B₂S₄W (P3m1)
functional: r²SCAN+rVV10
elastic shear modulus: 45 GPa
Young's modulus E: 107 GPa

AsCu₆Ge (Fm3̄m)
functional: r2SCAN meta-GGA
elastic shear modulus: 45 GPa
Young's modulus E: 121 GPa

BiCo₂Hf₂Sn (P4̄m2)
functional: r2SCAN meta-GGA
elastic shear modulus: 58 GPa
Young's modulus E: 151 GPa

titanium silicon carbide MAX phase
functional: r2SCAN meta-GGA
elastic shear modulus: 149 GPa
Young's modulus E: 356 GPa
measured: shear modulus = 133.6 GPa (298 K, ultrasonic sound velocity), Young's modulus = 339 GPa

B₂ReTi₂ (P4/mbm)
functional: r2SCAN meta-GGA
elastic shear modulus: 203 GPa
Young's modulus E: 484 GPa

Zn2GeSe4 (I-42m)
functional: r²SCAN+rVV10
elastic shear modulus: 24 GPa
Young's modulus E: 62 GPa

CrMnSe₂ (C2/m)
functional: r2SCAN meta-GGA
elastic shear modulus: 31 GPa
Young's modulus E: 80 GPa

AgBe₃Cu₅V (P4mm)
functional: r2SCAN meta-GGA
elastic shear modulus: 68 GPa
Young's modulus E: 177 GPa

BiGe₂ScTe₆ (R3)
functional: r²SCAN+rVV10
elastic shear modulus: 16 GPa
Young's modulus E: 39 GPa

Ag₃Ca (P6₃/mmc)
functional: r2SCAN meta-GGA
elastic shear modulus: 10 GPa
Young's modulus E: 27 GPa

Al₁₃Cu₃H₁₀O₂₆ (R3̄m)
functional: r2SCAN meta-GGA
elastic shear modulus: 83 GPa
Young's modulus E: 215 GPa

AsGaNi₂ (Pmmn)
functional: GGA-PBEsol
elastic shear modulus: 51 GPa
Young's modulus E: 136 GPa

O₁₈TeW₅ (P3̄)
functional: r²SCAN+U
elastic shear modulus: 93 GPa
Young's modulus E: 189 GPa

Al₈CoFe₃N₁₂ (P3m1)
functional: r2SCAN meta-GGA
elastic shear modulus: 98 GPa
Young's modulus E: 251 GPa

BiVO4 (Pbcn)
functional: r²SCAN+U
elastic shear modulus: 37 GPa
Young's modulus E: 97 GPa

Rb4Pt3S5 (Fmmm)
functional: r2SCAN meta-GGA
elastic shear modulus: 13 GPa
Young's modulus E: 34 GPa